Relaxed structures from a DFT study of Ir on Ge's site in GeSe (Pnma)

They can include metastable forms and reference structures, such as a clean host or a free molecule. Learned potentials proposed many of the starting structures, and made any amorphous part.

A periodic cell (Ge23IrSe24, charge +1), relaxed in r2SCAN+rVV10 with forces of up to 0.12 eV/Å left:
48
Lattice="0 -3.7969 -9.0978 0 -11.3908 0 -10.9665 0 -4.5489" pbc="T T T"
Ge -9.715 -10.44 -13.09
Ge -9.757 -6.641 -13.079
Ir -10.543 -14.222 -12.792
Se -9.576 -12.358 -11.41
Se -9.344 -8.536 -11.437
Se -9.544 -4.715 -11.421
Ge -7.008 -12.392 -11.06
Ge -6.967 -4.599 -11.087
Ge -6.83 -8.509 -10.982
Ge -1.199 -8.526 -9.49
Se -7.083 -6.533 -9.36
Se -7.14 -10.48 -9.346
Se -7.126 -2.817 -9.284
Se -3.486 -12.428 -8.984
Se -3.701 -8.561 -9.019
Se -3.423 -4.709 -9.03
Ge -9.532 -6.586 -8.751
Ge -9.582 -10.422 -8.746
Ge -9.563 -2.909 -8.71
Ge -4.072 -10.499 -7.371
Ge -4.061 -6.614 -7.399
Ge -4.007 -2.906 -7.395
Se -9.352 -12.373 -7.087
Se -9.322 -8.497 -7.087
Se -9.241 -4.76 -6.995
Se -1.644 -10.401 -6.702
Se -1.645 -6.657 -6.694
Se -1.539 -2.853 -6.664
Ge -6.846 -4.715 -6.249
Ge -7.083 -12.151 -6.124
Ge -7.051 -8.683 -6.112
Ge -1.236 -12.248 -5.014
Ge -1.367 -8.528 -4.981
Ge -1.163 -4.838 -4.97
Se -8.119 -10.418 -4.555
Se -7.271 -6.634 -4.589
Se -7.317 -2.8 -4.596
Se -3.729 -12.428 -4.501
Se -3.842 -8.545 -4.457
Se -3.638 -4.773 -4.311
Ge -4.109 -10.518 -2.831
Ge -4.009 -6.713 -2.661
Ge -3.937 -2.836 -2.671
Se -1.582 -10.438 -2.376
Se -1.418 -2.771 -2.073
Se -1.48 -6.735 -2.007
Ge -0.964 -0.685 -0.6
Ge -1.061 -8.833 -0.545

A periodic cell (Ge23IrSe24, charge -1), relaxed in r2SCAN+rVV10:
48
Lattice="0 -3.7969 -9.0978 0 -11.3908 0 -10.9665 0 -4.5489" pbc="T T T"
Ge -9.829 -6.619 -13.037
Ge -9.751 -10.343 -12.949
Ir -10.577 -14.133 -12.746
Se -9.549 -4.657 -11.382
Se -9.338 -8.414 -11.31
Se -9.435 -12.136 -11.224
Ge -6.988 -4.48 -11.056
Ge -6.938 -12.17 -10.898
Ge -6.794 -8.362 -10.89
Se -7.079 -6.396 -9.292
Se -7.032 -10.27 -9.162
Se -7.13 -2.709 -9.22
Se -3.705 -8.663 -9.074
Se -3.503 -12.537 -9.004
Se -3.347 -4.849 -9.04
Ge -9.532 -10.284 -8.826
Ge -9.564 -6.478 -8.733
Ge -9.594 -2.775 -8.708
Ge -4.079 -6.691 -7.458
Ge -4.011 -3.069 -7.452
Ge -4.043 -10.574 -7.399
Se -9.382 -12.22 -7.094
Se -9.333 -8.367 -7.06
Se -9.303 -4.636 -6.976
Se -1.639 -10.5 -6.686
Se -1.674 -6.786 -6.69
Se -1.555 -2.898 -6.639
Ge -6.894 -4.616 -6.242
Ge -7.12 -12.012 -6.071
Ge -7.079 -8.553 -6.079
Ge -1.31 -12.358 -4.966
Ge -1.419 -8.63 -4.953
Ge -1.31 -4.914 -4.921
Se -7.37 -2.691 -4.602
Se -3.799 -12.507 -4.531
Se -8.16 -10.286 -4.502
Se -7.304 -6.503 -4.547
Se -3.826 -4.979 -4.528
Se -3.91 -8.718 -4.443
Ge -4.035 -3.061 -2.831
Ge -4.071 -10.678 -2.746
Ge -4.08 -6.843 -2.737
Se -1.55 -10.561 -2.381
Se -1.606 -3.088 -2.385
Se -1.549 -6.887 -2.081
Ge -1.088 -8.971 -0.569
Ge -1.238 -4.798 -0.609
Ge -0.515 -0.731 -0.506

A periodic cell (Ge23IrSe24, charge -1, atomic moments summing to 1.5 μB), relaxed in r2SCAN+rVV10 with forces of up to 0.10 eV/Å left:
48
Lattice="0 -3.7969 -9.0978 0 -11.3908 0 -10.9665 0 -4.5489" pbc="T T T"
Ge -9.947 -10.425 -12.973
Ge -9.879 -6.615 -12.971
Ir -10.489 -14.248 -12.657
Se -9.407 -8.518 -11.358
Se -9.512 -12.281 -11.282
Se -9.453 -4.785 -11.273
Ge -6.965 -12.306 -11.017
Ge -6.85 -8.487 -10.958
Ge -6.911 -4.647 -11.021
Se -7.082 -10.412 -9.271
Se -7.06 -6.572 -9.265
Se -7.077 -2.792 -9.271
Se -3.301 -12.388 -9.084
Se -3.653 -8.573 -9.033
Se -3.278 -4.745 -9.018
Ge -9.565 -10.407 -8.778
Ge -9.55 -6.574 -8.814
Ge -9.543 -2.849 -8.782
Ge -3.989 -10.557 -7.451
Ge -3.894 -2.864 -7.484
Ge -3.972 -6.611 -7.396
Se -9.354 -12.341 -7.093
Se -9.358 -8.487 -7.079
Se -9.335 -4.719 -7.061
Se -1.622 -10.416 -6.622
Se -1.625 -6.694 -6.557
Se -1.518 -2.873 -6.578
Ge -6.954 -4.714 -6.257
Ge -7.095 -12.131 -6.081
Ge -7.113 -8.646 -6.068
Ge -1.307 -12.297 -4.929
Ge -1.45 -8.564 -4.86
Se -7.477 -6.597 -4.6
Ge -1.398 -4.884 -4.648
Se -3.931 -4.754 -4.593
Se -7.433 -2.797 -4.612
Se -3.814 -12.384 -4.491
Se -8.107 -10.419 -4.475
Se -3.943 -8.632 -4.432
Ge -4.167 -6.658 -2.822
Ge -4.07 -2.911 -2.808
Ge -4.011 -10.54 -2.687
Se -1.697 -6.65 -2.352
Se -1.598 -2.881 -2.359
Se -1.478 -10.446 -2.326
Ge -1.248 -4.765 -0.744
Ge -0.696 -0.662 -0.496
Ge -0.757 -8.885 -0.446

A periodic cell (Ge23IrSe24, charge -3), relaxed in r2SCAN+rVV10 with forces of up to 0.17 eV/Å left:
48
Lattice="0 -3.7969 -9.0978 0 -11.3908 0 -10.9665 0 -4.5489" pbc="T T T"
Ge -9.677 -6.554 -13.085
Se -9.497 -12.56 -11.723
Se -9.481 -8.608 -11.477
Se -9.307 -4.728 -11.474
Ge -7.017 -12.368 -10.988
Ge -6.978 -8.474 -10.992
Ge -6.841 -4.64 -10.761
Se -7.21 -10.428 -9.343
Se -7.2 -6.6 -9.184
Se -3.734 -12.39 -9.127
Se -3.904 -8.581 -9.144
Se -4.077 -4.778 -9.133
Se -7.34 -2.683 -9.107
Ge -0.711 -4.135 -8.953
Ge -9.667 -6.516 -8.697
Ge -9.626 -10.374 -8.627
Ge -9.756 -2.598 -8.225
Ge -4.276 -10.557 -7.568
Ge -4.485 -2.85 -7.578
Ge -4.227 -6.633 -7.459
Se -9.069 -8.426 -7.164
Se -9.313 -4.696 -6.859
Se -1.846 -10.481 -6.79
Se -2.01 -2.961 -6.76
Se -1.773 -6.713 -6.669
Se -9.035 -11.895 -6.594
Ge -6.781 -4.679 -6.224
Ge -6.365 -12.223 -6.07
Ge -6.108 -8.52 -5.95
Ge -1.456 -12.435 -5.204
Ge -1.459 -8.615 -5.092
Ge -1.543 -4.848 -4.785
Se -4.032 -4.815 -4.55
Se -6.954 -10.369 -4.474
Se -7.107 -6.602 -4.539
Se -7.141 -2.802 -4.547
Se -3.888 -12.369 -4.386
Ir -9.531 -10.619 -4.424
Se -3.888 -8.67 -4.342
Ge -9.677 -6.703 -4.149
Ge -4.129 -2.954 -2.767
Ge -4.175 -6.672 -2.732
Ge -3.943 -10.555 -2.466
Se -1.714 -6.631 -2.439
Se -1.705 -2.898 -2.27
Se -1.438 -10.671 -2.184
Ge -0.04 -8.944 -0.854
Ge -1.407 -4.806 -0.72

A periodic cell (Ge23IrSe24, charge -2, atomic moments summing to 0.8 μB), relaxed in r2SCAN+rVV10 with forces of up to 0.12 eV/Å left:
48
Lattice="0 -3.7969 -9.0978 0 -11.3908 0 -10.9665 0 -4.5489" pbc="T T T"
Se -9.46 -12.512 -11.756
Se -9.472 -8.559 -11.558
Se -9.375 -4.662 -11.609
Ge -6.99 -8.471 -10.96
Ge -7.011 -12.323 -10.94
Ge -6.878 -4.641 -10.749
Se -7.313 -10.39 -9.295
Se -3.89 -8.594 -9.157
Se -7.249 -6.605 -9.158
Se -3.744 -12.398 -9.139
Se -4.062 -4.793 -9.142
Se -7.363 -2.694 -9.113
Ge -0.639 -4.075 -8.968
Ge -9.744 -10.427 -8.562
Ge -9.716 -6.531 -8.6
Ge -9.786 -2.642 -8.24
Ge -4.239 -10.551 -7.567
Ge -4.468 -2.865 -7.588
Ge -4.217 -6.661 -7.478
Se -9.282 -8.508 -7
Se -1.82 -10.486 -6.795
Se -9.295 -4.698 -6.832
Se -1.988 -2.968 -6.785
Se -1.773 -6.714 -6.695
Se -9.031 -11.953 -6.619
Ge -6.736 -4.678 -6.229
Ge -6.316 -12.247 -6.052
Ge -5.955 -8.531 -5.885
Ge -1.435 -12.439 -5.217
Ge -1.433 -8.614 -5.115
Ge -1.52 -4.841 -4.831
Se -4.006 -4.829 -4.552
Ir -9.444 -10.477 -4.483
Se -7.048 -6.585 -4.535
Se -7.119 -2.809 -4.549
Se -3.869 -12.393 -4.393
Se -6.895 -10.386 -4.433
Se -3.866 -8.687 -4.308
Ge -9.589 -6.678 -4.186
Ge -9.676 -2.777 -4.103
Ge -4.116 -2.979 -2.77
Ge -4.158 -6.67 -2.717
Ge -3.977 -10.616 -2.452
Se -1.687 -6.633 -2.453
Se -1.691 -2.903 -2.277
Se -1.464 -10.664 -2.203
Ge -0.349 -8.874 -0.78
Ge -1.384 -4.8 -0.726

A periodic cell (Ge23IrSe24, atomic moments summing to 0.7 μB), relaxed in r2SCAN+rVV10 with forces of up to 0.12 eV/Å left:
48
Lattice="0 -3.7969 -9.0978 0 -11.3908 0 -10.9665 0 -4.5489" pbc="T T T"
Ge -9.799 -10.439 -13.075
Ge -9.774 -6.627 -13.017
Ir -10.518 -14.278 -12.708
Se -9.575 -12.349 -11.383
Se -9.355 -8.562 -11.423
Se -9.468 -4.804 -11.301
Ge -7.008 -12.379 -11.046
Ge -6.924 -4.667 -11.017
Ge -6.823 -8.522 -10.935
Se -7.141 -10.481 -9.311
Se -7.065 -6.594 -9.258
Se -7.108 -2.819 -9.276
Se -3.333 -12.382 -9.063
Se -3.682 -8.544 -9.031
Se -3.382 -4.725 -9.008
Ge -9.544 -6.577 -8.78
Ge -9.607 -10.422 -8.735
Ge -9.567 -2.88 -8.737
Ge -3.949 -2.836 -7.459
Ge -4.039 -10.537 -7.449
Ge -4.027 -6.629 -7.379
Se -9.354 -12.366 -7.079
Se -9.356 -8.502 -7.065
Se -9.287 -4.737 -7.024
Se -1.643 -10.397 -6.673
Se -1.632 -6.673 -6.622
Se -1.54 -2.883 -6.621
Ge -6.885 -4.715 -6.266
Ge -7.087 -12.143 -6.102
Ge -7.098 -8.709 -6.084
Ge -1.264 -12.261 -4.995
Ge -1.404 -8.55 -4.93
Ge -1.316 -4.887 -4.822
Se -7.348 -6.632 -4.61
Se -7.336 -2.811 -4.599
Se -3.763 -12.372 -4.498
Se -8.133 -10.465 -4.485
Se -3.889 -8.561 -4.452
Se -3.806 -4.691 -4.453
Ge -4.071 -10.486 -2.769
Ge -4.089 -6.642 -2.746
Ge -3.996 -2.811 -2.723
Se -1.54 -10.424 -2.352
Se -1.616 -6.589 -2.283
Se -1.461 -2.765 -2.153
Ge -1.215 -4.772 -0.589
Ge -0.929 -0.67 -0.568
Ge -0.792 -8.842 -0.492

A periodic cell (Ge23IrSe24, charge -2, atomic moments summing to 0.7 μB), relaxed in r2SCAN+rVV10 with forces of up to 0.12 eV/Å left:
48
Lattice="0 -3.7969 -9.0978 0 -11.3908 0 -10.9665 0 -4.5489" pbc="T T T"
Ge -9.995 -10.376 -12.976
Ge -9.887 -6.623 -12.905
Ir -10.494 -14.267 -12.621
Se -9.501 -12.235 -11.277
Se -9.347 -8.516 -11.301
Se -9.389 -4.832 -11.202
Ge -6.969 -12.289 -11.016
Ge -6.869 -4.687 -10.961
Ge -6.786 -8.485 -10.895
Se -7.086 -2.781 -9.266
Se -7.058 -10.421 -9.233
Se -7.007 -6.596 -9.176
Se -3.279 -12.382 -9.093
Se -3.682 -8.577 -9.029
Se -3.257 -4.745 -9.015
Ge -9.531 -6.577 -8.887
Ge -9.565 -10.398 -8.814
Ge -9.565 -2.832 -8.802
Ge -3.993 -10.591 -7.46
Ge -3.892 -2.845 -7.506
Ge -3.955 -6.596 -7.387
Se -9.377 -12.328 -7.103
Se -9.373 -8.493 -7.089
Se -9.381 -4.716 -7.097
Se -1.626 -10.419 -6.604
Se -1.528 -2.866 -6.563
Se -1.618 -6.705 -6.544
Ge -7.001 -4.718 -6.296
Ge -7.125 -12.134 -6.076
Ge -7.142 -8.666 -6.074
Ge -1.329 -12.299 -4.894
Ge -1.466 -8.569 -4.826
Se -3.975 -4.741 -4.66
Se -7.508 -6.596 -4.636
Ge -1.438 -4.888 -4.601
Se -7.458 -2.808 -4.622
Se -3.845 -12.362 -4.499
Se -8.121 -10.441 -4.441
Se -3.973 -8.648 -4.446
Ge -4.25 -6.645 -2.894
Ge -4.118 -2.913 -2.857
Ge -3.978 -10.531 -2.649
Se -1.803 -6.651 -2.406
Se -1.663 -2.892 -2.396
Se -1.479 -10.421 -2.32
Ge -1.311 -4.785 -0.795
Ge -0.641 -0.641 -0.463
Ge -0.599 -8.818 -0.376

A periodic cell (Ge23IrSe24, charge -3), relaxed in r2SCAN+rVV10 with forces of up to 0.20 eV/Å left:
48
Lattice="0 -3.7969 -9.0978 0 -11.3908 0 -10.9665 0 -4.5489" pbc="T T T"
Ge -9.887 -10.346 -12.947
Ge -9.826 -6.687 -12.919
Ir -10.521 -14.271 -12.632
Se -9.402 -12.202 -11.27
Se -9.195 -8.514 -11.218
Se -9.363 -4.836 -11.237
Ge -6.906 -12.268 -10.95
Ge -6.861 -4.671 -10.954
Ge -6.646 -8.48 -10.782
Se -7.111 -2.783 -9.243
Se -3.315 -12.393 -9.092
Se -6.982 -10.422 -9.145
Se -6.974 -6.545 -9.131
Se -3.761 -8.587 -9.033
Se -3.278 -4.764 -8.99
Ge -9.516 -10.37 -8.899
Ge -9.512 -6.567 -8.918
Ge -9.595 -2.822 -8.779
Ge -3.914 -2.858 -7.483
Ge -3.984 -10.604 -7.44
Ge -3.97 -6.594 -7.364
Se -9.409 -12.294 -7.126
Se -9.379 -8.468 -7.121
Se -9.404 -4.706 -7.076
Se -1.588 -10.423 -6.64
Se -1.613 -6.731 -6.564
Se -1.527 -2.867 -6.565
Ge -7.001 -4.704 -6.335
Ge -7.145 -12.115 -6.118
Ge -7.149 -8.673 -6.121
Ge -1.316 -12.297 -4.922
Ge -1.478 -8.584 -4.839
Se -7.43 -6.593 -4.662
Se -4.017 -4.755 -4.736
Ge -1.473 -4.888 -4.598
Se -7.414 -2.788 -4.648
Se -3.839 -12.34 -4.523
Se -8.14 -10.437 -4.481
Se -3.989 -8.675 -4.473
Ge -4.31 -6.651 -2.963
Ge -4.179 -2.916 -2.941
Ge -3.948 -10.531 -2.626
Se -1.881 -6.672 -2.435
Se -1.756 -2.937 -2.446
Se -1.469 -10.444 -2.277
Ge -1.401 -4.806 -0.814
Ge -0.611 -8.802 -0.355
Ge -0.549 -0.721 -0.405

A periodic cell (Ge23IrSe24, charge -1), relaxed in r2SCAN+rVV10:
48
Lattice="0 -3.7969 -9.0978 0 -11.3908 0 -10.9665 0 -4.5489" pbc="T T T"
Ge -9.802 -10.445 -13.117
Ge -9.741 -6.729 -12.971
Ir -10.592 -14.369 -12.701
Se -9.602 -12.404 -11.416
Se -9.297 -8.651 -11.375
Se -9.394 -4.94 -11.231
Ge -7.044 -12.488 -11.096
Ge -6.89 -4.808 -10.97
Ge -6.768 -8.625 -10.893
Se -7.115 -10.601 -9.318
Se -7.114 -2.9 -9.301
Se -7.013 -6.72 -9.181
Se -3.318 -12.288 -9.085
Se -3.713 -8.474 -8.985
Se -3.475 -4.621 -8.99
Ge -9.505 -6.667 -8.87
Ge -9.573 -2.967 -8.767
Ge -9.586 -10.536 -8.747
Ge -4.014 -2.681 -7.475
Ge -4.045 -10.509 -7.436
Ge -4.018 -6.552 -7.329
Se -9.344 -12.471 -7.086
Se -9.355 -8.602 -7.08
Se -9.31 -4.833 -7.074
Se -1.634 -10.312 -6.643
Se -1.621 -6.573 -6.588
Se -1.603 -2.826 -6.625
Ge -6.911 -4.813 -6.307
Ge -7.087 -12.235 -6.082
Ge -7.12 -8.836 -6.082
Ge -1.276 -12.196 -4.993
Ge -1.421 -8.463 -4.895
Ge -1.372 -4.778 -4.752
Se -7.336 -6.728 -4.65
Se -7.314 -2.922 -4.608
Se -3.791 -12.293 -4.469
Se -8.185 -10.579 -4.463
Se -3.909 -8.463 -4.461
Se -3.865 -4.559 -4.475
Ge -4.056 -10.372 -2.761
Ge -4.12 -6.517 -2.776
Ge -4.023 -2.709 -2.702
Se -1.547 -10.343 -2.356
Se -1.672 -6.463 -2.35
Se -1.487 -2.65 -2.07
Ge -1.26 -4.727 -0.58
Ge -1.064 -0.565 -0.544
Ge -0.599 -8.79 -0.423

A periodic cell (Ge23IrSe24, charge +1), relaxed in HSE06 with forces of up to 0.17 eV/Å left:
48
Lattice="0 -3.7969 -9.0978 0 -11.3908 0 -10.9665 0 -4.5489" pbc="T T T"
Ge -9.728 -10.435 -13.086
Ge -9.759 -6.628 -13.076
Ir -10.569 -14.222 -12.778
Se -9.596 -12.368 -11.416
Se -9.354 -8.527 -11.436
Se -9.571 -4.696 -11.417
Ge -7.042 -12.398 -11.062
Ge -7.007 -4.591 -11.094
Ge -6.85 -8.505 -10.979
Ge -1.193 -8.544 -9.474
Se -7.173 -10.482 -9.355
Se -7.104 -6.522 -9.37
Se -7.153 -2.821 -9.287
Se -3.456 -12.427 -8.99
Se -3.686 -8.562 -9.035
Se -3.391 -4.711 -9.029
Ge -9.598 -10.41 -8.74
Ge -9.536 -6.58 -8.745
Ge -9.577 -2.894 -8.705
Ge -4.048 -10.496 -7.379
Ge -4.029 -6.624 -7.409
Ge -3.981 -2.904 -7.402
Se -9.37 -12.358 -7.088
Se -9.332 -8.486 -7.089
Se -9.253 -4.747 -6.995
Se -1.624 -10.404 -6.712
Se -1.621 -6.67 -6.704
Se -1.534 -2.866 -6.66
Ge -6.871 -4.713 -6.23
Ge -7.116 -12.131 -6.11
Ge -7.082 -8.698 -6.09
Ge -1.208 -12.252 -5.025
Ge -1.341 -8.539 -4.995
Ge -1.143 -4.849 -4.981
Se -7.294 -6.642 -4.575
Se -7.334 -2.79 -4.584
Se -3.688 -12.432 -4.507
Se -8.179 -10.419 -4.544
Se -3.807 -8.551 -4.46
Se -3.598 -4.776 -4.298
Ge -4.079 -10.524 -2.843
Ge -3.983 -6.722 -2.665
Ge -3.905 -2.833 -2.671
Se -1.564 -10.44 -2.381
Se -1.464 -6.752 -2.005
Se -1.393 -2.771 -2.048
Ge -1.06 -8.827 -0.564
Ge -0.978 -0.691 -0.608

A periodic cell (Ge23IrSe24, net moment 1 μB), relaxed in HSE06:
48
Lattice="0 -3.7969 -9.0978 0 -11.3908 0 -10.9665 0 -4.5489" pbc="T T T"
Ge -9.822 -10.458 -13.068
Ge -9.79 -6.648 -13.009
Ir -10.535 -14.295 -12.718
Se -9.601 -12.382 -11.389
Se -9.369 -8.584 -11.42
Se -9.489 -4.813 -11.3
Ge -7.05 -12.406 -11.063
Ge -6.963 -4.687 -11.035
Ge -6.854 -8.541 -10.947
Se -7.172 -10.505 -9.332
Se -7.093 -6.608 -9.28
Se -7.145 -2.842 -9.298
Se -3.301 -12.368 -9.056
Se -3.649 -8.529 -9.026
Se -3.371 -4.699 -9.01
Ge -9.555 -6.597 -8.78
Ge -9.617 -10.44 -8.734
Ge -9.581 -2.894 -8.737
Ge -3.929 -2.815 -7.456
Ge -4 -10.52 -7.441
Ge -3.991 -6.611 -7.378
Se -9.359 -12.382 -7.083
Se -9.36 -8.521 -7.07
Se -9.291 -4.756 -7.03
Se -1.621 -10.38 -6.658
Se -1.612 -6.656 -6.619
Se -1.534 -2.874 -6.631
Ge -6.907 -4.737 -6.256
Ge -7.107 -12.163 -6.096
Ge -7.124 -8.737 -6.068
Ge -1.228 -12.26 -5.001
Ge -1.391 -8.528 -4.92
Ge -1.294 -4.862 -4.827
Se -7.384 -6.654 -4.604
Se -7.366 -2.833 -4.597
Se -3.722 -12.354 -4.486
Se -8.163 -10.487 -4.49
Se -3.862 -8.538 -4.449
Se -3.772 -4.664 -4.435
Ge -4.039 -10.464 -2.771
Ge -4.063 -6.619 -2.747
Ge -3.962 -2.78 -2.708
Se -1.521 -10.403 -2.369
Se -1.598 -6.567 -2.278
Se -1.434 -2.721 -2.113
Ge -1.194 -4.758 -0.569
Ge -0.961 -0.653 -0.587
Ge -0.794 -8.818 -0.504

A periodic cell (Ge23IrSe24, charge -1), relaxed in HSE06:
48
Lattice="0 -3.7969 -9.0978 0 -11.3908 0 -10.9665 0 -4.5489" pbc="T T T"
Ge -9.828 -6.627 -13.015
Ge -9.762 -10.346 -12.933
Ir -10.577 -14.123 -12.731
Se -9.582 -4.645 -11.39
Se -9.339 -8.417 -11.298
Se -9.459 -12.138 -11.213
Ge -7.035 -4.469 -11.067
Ge -6.974 -12.172 -10.9
Ge -6.804 -8.372 -10.882
Se -7.102 -6.389 -9.311
Se -7.054 -10.278 -9.164
Se -7.165 -2.71 -9.23
Se -3.695 -8.665 -9.083
Se -3.474 -12.54 -9.009
Se -3.303 -4.842 -9.041
Ge -9.544 -10.275 -8.822
Ge -9.562 -6.483 -8.734
Ge -9.615 -2.781 -8.704
Ge -4.047 -6.682 -7.472
Ge -3.977 -3.071 -7.459
Ge -4.026 -10.577 -7.409
Se -9.397 -12.215 -7.103
Se -9.345 -8.366 -7.058
Se -9.31 -4.638 -6.978
Se -1.628 -10.49 -6.684
Se -1.659 -6.798 -6.687
Se -1.541 -2.894 -6.643
Ge -6.915 -4.612 -6.222
Ge -7.155 -11.998 -6.06
Ge -7.105 -8.565 -6.056
Ge -1.293 -12.355 -4.974
Ge -1.412 -8.629 -4.944
Ge -1.296 -4.912 -4.935
Se -7.391 -2.681 -4.59
Se -3.766 -12.511 -4.523
Se -8.197 -10.286 -4.495
Se -7.327 -6.508 -4.537
Se -3.801 -4.986 -4.541
Se -3.887 -8.727 -4.435
Ge -4.008 -3.073 -2.842
Ge -4.031 -10.685 -2.739
Ge -4.058 -6.843 -2.745
Se -1.526 -10.556 -2.383
Se -1.586 -3.093 -2.405
Se -1.532 -6.901 -2.075
Ge -1.085 -8.964 -0.577
Ge -1.243 -4.798 -0.622
Ge -0.512 -0.714 -0.513

A periodic cell (Ge23IrSe24, charge -3), relaxed in HSE06 with forces of up to 0.10 eV/Å left:
48
Lattice="0 -3.7969 -9.0978 0 -11.3908 0 -10.9665 0 -4.5489" pbc="T T T"
Ge -9.663 -6.567 -13.087
Se -9.489 -12.571 -11.739
Se -9.459 -8.606 -11.476
Se -9.305 -4.731 -11.497
Ge -7.028 -12.374 -10.981
Ge -6.966 -8.483 -10.969
Ge -6.857 -4.637 -10.763
Se -7.232 -10.441 -9.338
Se -7.215 -6.591 -9.193
Se -3.732 -12.39 -9.113
Se -3.892 -8.585 -9.145
Se -4.067 -4.773 -9.126
Se -7.357 -2.683 -9.104
Ge -0.698 -4.125 -8.963
Ge -9.67 -6.523 -8.69
Ge -9.641 -10.369 -8.602
Ge -9.755 -2.59 -8.198
Ge -4.265 -10.553 -7.568
Ge -4.462 -2.848 -7.568
Ge -4.221 -6.625 -7.472
Se -9.077 -8.425 -7.158
Se -1.852 -10.475 -6.778
Se -9.314 -4.699 -6.848
Se -1.998 -2.954 -6.766
Se -1.78 -6.71 -6.673
Se -9.045 -11.884 -6.571
Ge -6.789 -4.685 -6.219
Ge -6.417 -12.222 -6.076
Ge -6.114 -8.523 -5.933
Ge -1.464 -12.433 -5.197
Ge -1.47 -8.609 -5.094
Ge -1.546 -4.849 -4.811
Se -4.027 -4.816 -4.563
Se -6.967 -10.367 -4.472
Se -7.083 -6.594 -4.521
Se -7.144 -2.806 -4.544
Se -3.88 -12.365 -4.387
Ir -9.522 -10.612 -4.418
Se -3.898 -8.673 -4.34
Ge -9.636 -6.704 -4.14
Ge -4.129 -2.952 -2.778
Ge -4.18 -6.664 -2.747
Ge -3.929 -10.556 -2.484
Se -1.726 -6.641 -2.456
Se -1.713 -2.899 -2.286
Se -1.421 -10.67 -2.188
Ge -0.028 -8.965 -0.856
Ge -1.415 -4.811 -0.754

A periodic cell (Ge23IrSe24, charge -2, net moment 1 μB), relaxed in HSE06:
48
Lattice="0 -3.7969 -9.0978 0 -11.3908 0 -10.9665 0 -4.5489" pbc="T T T"
Se -9.438 -12.514 -11.777
Se -9.455 -8.558 -11.557
Se -9.383 -4.658 -11.634
Ge -7.011 -12.325 -10.93
Ge -6.982 -8.472 -10.949
Ge -6.902 -4.641 -10.752
Se -7.339 -10.392 -9.3
Se -3.875 -8.599 -9.158
Se -7.27 -6.599 -9.165
Se -3.738 -12.395 -9.131
Se -4.041 -4.793 -9.14
Se -7.38 -2.699 -9.113
Ge -0.629 -4.075 -8.991
Ge -9.723 -6.541 -8.587
Ge -9.754 -10.42 -8.533
Ge -9.784 -2.637 -8.204
Ge -4.234 -10.551 -7.568
Ge -4.444 -2.864 -7.595
Ge -4.217 -6.654 -7.491
Se -9.287 -8.508 -6.975
Se -1.828 -10.482 -6.788
Se -9.298 -4.707 -6.812
Se -1.968 -2.959 -6.804
Se -1.779 -6.713 -6.702
Se -9.017 -11.941 -6.592
Ge -6.743 -4.686 -6.224
Ge -6.354 -12.259 -6.051
Ge -5.979 -8.539 -5.862
Ge -1.445 -12.438 -5.213
Ge -1.446 -8.61 -5.117
Ge -1.526 -4.843 -4.862
Se -4.004 -4.826 -4.566
Ir -9.424 -10.474 -4.482
Se -7.028 -6.576 -4.514
Se -7.123 -2.819 -4.541
Se -3.863 -12.391 -4.389
Se -6.9 -10.403 -4.419
Se -3.874 -8.688 -4.308
Ge -9.56 -6.671 -4.183
Ge -9.667 -2.788 -4.103
Ge -4.112 -2.979 -2.774
Ge -4.159 -6.659 -2.735
Ge -3.971 -10.611 -2.471
Se -1.693 -6.638 -2.471
Se -1.692 -2.903 -2.294
Se -1.456 -10.656 -2.196
Ge -0.359 -8.874 -0.771
Ge -1.388 -4.805 -0.757

A periodic cell (Ge23IrSe24, charge -1, net moment 2 μB), relaxed in HSE06 with forces of up to 0.11 eV/Å left:
48
Lattice="0 -3.7969 -9.0978 0 -11.3908 0 -10.9665 0 -4.5489" pbc="T T T"
Ge -9.91 -10.42 -12.971
Ge -9.86 -6.619 -12.962
Ir -10.507 -14.241 -12.633
Se -9.391 -8.517 -11.354
Se -9.529 -12.282 -11.284
Se -9.483 -4.771 -11.277
Ge -7 -12.312 -11.009
Ge -6.954 -4.638 -11.026
Ge -6.852 -8.489 -10.94
Se -7.118 -10.421 -9.273
Se -7.093 -6.559 -9.276
Se -7.116 -2.795 -9.272
Se -3.263 -12.398 -9.079
Se -3.645 -8.567 -9.045
Se -3.236 -4.741 -9.011
Ge -9.59 -10.399 -8.766
Ge -9.564 -6.568 -8.799
Ge -9.573 -2.847 -8.771
Ge -3.973 -10.554 -7.46
Ge -3.865 -2.87 -7.476
Ge -3.947 -6.607 -7.403
Se -9.369 -12.337 -7.096
Se -9.374 -8.48 -7.075
Se -9.34 -4.712 -7.052
Se -1.611 -10.416 -6.636
Se -1.608 -6.702 -6.56
Se -1.506 -2.881 -6.57
Ge -6.964 -4.712 -6.245
Ge -7.13 -12.116 -6.064
Ge -7.141 -8.671 -6.053
Ge -1.282 -12.297 -4.945
Ge -1.431 -8.568 -4.875
Ge -1.385 -4.897 -4.667
Se -7.464 -6.605 -4.587
Se -3.903 -4.759 -4.596
Se -7.431 -2.796 -4.594
Se -3.774 -12.371 -4.493
Se -8.166 -10.423 -4.465
Se -3.913 -8.637 -4.438
Ge -4.152 -6.662 -2.832
Ge -4.051 -2.906 -2.822
Ge -3.989 -10.536 -2.693
Se -1.696 -6.651 -2.365
Se -1.597 -2.885 -2.361
Se -1.462 -10.452 -2.334
Ge -1.254 -4.769 -0.756
Ge -0.764 -8.895 -0.468
Ge -0.705 -0.651 -0.508
